zinc-blende GaP in F-43m, (110) surface, 7.7 Å film; PBE+D3(BJ); conduction band minimum below the vacuum level 4.05 eV [experiment: electron affinity = 3.74 eV ((110) face, photoemission ionisation energy less the band gap)]